{"compound": "antifluorite dilithium sulfide", "method": "PET-MAD-S 1.6+D3(BJ) (machine-learned potential)", "E_f [eV/atom]": -1.6, "experiment": "formation enthalpy = -441.4 kJ/mol (298 K)"}
{"compound": "ordered Sc₀.₅Al₀.₅N", "space_group": "C2/m, No. 12", "method": "PBE", "E_f [eV/atom]": -1.5}